At the HSEsol level, a neutral Ga vacancy (site 2 of 5) in InGa5N6 (space group P3m1) (36-atom cell) (remark: doubtful) shows a net spin magnetisation per cell of 3 μB.
According to revPBE, a (110)-oriented surface of cubic PbAg (space group Pm-3m, No. 221) (10.3 Å film) (remark: doubtful: it includes the strain energy of another functional's geometry) has a surface formation energy of 0.3 J/m^2.
According to r²SCAN+D3(BJ)-ATM, triclinic Cu2LiNaO4 (space group P-1, No. 2) has an average volume per atom of 10 Å³ per atom.
When HfSi2 (Cmcm) is measured, the volume is 16.23 Å³/atom (diffraction). At the DFT-PBEsol level, ZrSi2-type HfSi2 shows an average volume per atom of 16 Å³ per atom.
At the vdW-DF2 level, L12 Au3Pd (space group Pm-3m, No. 221) (remark: doubtful) shows a near-Fermi-level density of states (DOS, window half-width ≈ 0.2 eV) of 0.340 states/eV per atom.
At the DFT (r2SCAN) level, a (11-20)-oriented surface of hexagonal NbLiO2 (space group P6_3/mmc, No. 194) (4.3 Å film) (remark: doubtful: the gap is so narrow that the bands may be crossed or inverted) shows a theoretical minimum vertical band gap of 0.367 eV.
According to DFT-PBE, the (101) surface of Sc2Co (space group I4/mcm) (8.4 Å film) has an average nearest-neighbor distance of 2.562 Å, a distance between the top and bottom atomic planes of the slab of 6.839 Å and a minimum interatomic distance of 2.447 Å.
According to DFT-PBE, the neutral Va_{S} defect in a sheet of NbS2 (36-atom cell, S-rich) has an E_f of 1.5 eV.
At the DFT-PBEsol level, hexagonal Hf3CN2 (space group P6_322, No. 182) shows a near-Fermi-level density of states (DOS, window half-width ≈ 0.4 eV) of 0.274 states/eV per atom, a G_Hill of 172.2 GPa, an aggregate Young's modulus Y (VRH) of 426.5 GPa, a C11 of 526.0 GPa, a C12 of 161.8 GPa and a C13 of 118.0 GPa.
At the DFT-PBEsol level, Pr2O2Se (space group P-3m1) shows a near-Fermi-level density of states (DOS, window half-width ≈ 0.2 eV) of 2.608 states/eV per atom, a near-E_F spin polarization of 100 % and a max. atomic spin moment m_s of 1.825 μB.
At the optB88-vdW level, the Pb_{Al} defect (next to 9 Al and 5 Ru) in tetragonal Al3Ru2 (space group I4/mmm, No. 139) (1 in 15) shows a near-Fermi-level density of states (DOS, window half-width ≈ 0.4 eV) of 0.299 states/eV per atom.
At the DFT (r2SCAN) level, a (001)-oriented surface of trirutile Ta2CoO6 (4.5 Å film) shows a max. atomic spin moment m_s of 2.687 μB.
At the DFT-PBE level, the neutral Va_{Si} defect in cubic Ni3CoSi8 (space group Pm-3m, No. 221) (24-atom cell) shows a mean radial shift ⟨Δr⟩ of the defect's first neighbours (negative if inward) of 0.036 Å and a maximum atomic displacement in the host lattice of 0.089 Å.
According to PBE+D3(BJ), a sheet of 1T-TiSe2 (space group P-3m1) (2 layers) has an average nearest-neighbor distance of 2.543 Å, a distance between the outermost atomic planes of 9.073 Å and an average interlayer distance d of 5.937 Å.
At the DFT (r2SCAN) level, the P_{C} defect (site 6 of 6) in monoclinic MoSi5C6 (space group Cm, No. 8) (1 in 18) shows a near-Fermi-level density of states (DOS, window half-width ≈ 0.4 eV) of 0.133 states/eV per atom.
At the AM05 level, the Nb_{Zr} defect in tetragonal Zr2N (space group P4_2/mnm, No. 136) (6.25% Nb) shows a near-Fermi-level density of states (DOS, window half-width ≈ 0.4 eV) of 0.488 states/eV per atom.
According to DFT-PBEsol, trigonal GaAlAs2 (space group P3m1, No. 156) has a maximum phonon frequency at Γ (simulation cell) of 353.9 cm^-1.
At the RPBE+D3 level, orthorhombic AlGa2P3 (space group Imm2, No. 44) shows an average volume per atom of 21 Å³ per atom.
According to PET-MAD-S 1.6 (machine-learned potential), the Br_{Se} defect (next to 3 Hf) in hexagonal HfTaSe4 (space group P-6m2, No. 187) (1 in 16) (remark: doubtful: it includes the strain energy of another functional's geometry) has an energy of substitution of -0.6 eV.
According to DFT (LDA), a (111)-oriented surface of beta-Pd3Mg (space group Pm-3m, No. 221) (9.0 Å film) has a near-Fermi-level density of states (DOS, window half-width ≈ 0.2 eV) of 0.927 states/eV per atom.
At the DFT-PBEsol level, a (110)-oriented surface of C1b PtMnSb (6.5 Å film) shows a net spin moment of 1.3 μB per atom.
At the DFT-PBE level, the Al_{Zn} defect (site 1 of 5) in monoclinic Zn5Se2Te3 (space group Cm, No. 8) (1 in 15) shows an energy of substitution of 1.0 eV.
At the DFT (LDA) level, tetragonal ZrCo2Si2 (space group I4/mmm, No. 139) shows a near-Fermi-level density of states (DOS, window half-width ≈ 0.4 eV) of 0.574 states/eV per atom.
At the DFT (r2SCAN) level, C substituting for N (site 1 of 6) in InGaAl4N6 (space group Cm) (1 in 24) shows a unit-cell edge length a of 16.69 Å, a b lattice parameter of 3.193 Å, a lattice constant c of 5.146 Å, a mean dopant-site bond length (CN = 4) of 2.001 Å and a relative variation of the volume per atom of 0.745 %.
According to DFT (LDA), an atomically thin sheet of monoclinic Sn2S3Se (space group C2/m, No. 12) (1 layer) has a valence band maximum below the vacuum level of 6.4 eV.
According to DFT-PBEsol, a (100)-oriented surface of rutile-type RuO2 (4.5 Å film) has a near-Fermi-level density of states (DOS, window half-width ≈ 0.2 eV) of 0.937 states/eV per atom.
According to SCAN, Si3GeN4O2 (space group P1) (remark: doubtful: it includes the strain energy of another functional's geometry) has a mixing enthalpy with respect to Cmc21 Ge2N2O and Cmc21 Si2N2O of 1.539 meV per atom.
At the PBE0@PBE level, trigonal PtK4GeF12 (space group P-3m1, No. 164) shows a theoretical widest band gap in the vicinity of the Fermi level of 5.673 eV and a theoretical ε(lowest unoccupied) − ε(highest occupied) of 5.673 eV.
At the DFT (LDA) level, the neutral S_{Pt} defect (next to 6 S) in trigonal PtSTe (space group P-3m1, No. 164) (24-atom cell) shows a near-Fermi-level density of states (DOS, window half-width ≈ 0.4 eV) of 0.378 states/eV per atom.
At the DFT (LDA) level, orthorhombic ReMoS4 (space group Pmma, No. 51) shows a theoretical bandgap of 0.0 eV.
At the DFT-PBEsol level, the neutral Va_{Ca} defect in monoclinic CaCH2O3Cl (space group C2/m, No. 12) (32-atom cell, from the pure elements) shows an E_f of 8.4 eV.
At the PBE+rVV10L level, a (101)-oriented surface of tetragonal Ru2LaP2 (space group I4/mmm, No. 139) (11.3 Å film) shows a work function Φ of 4.7 eV.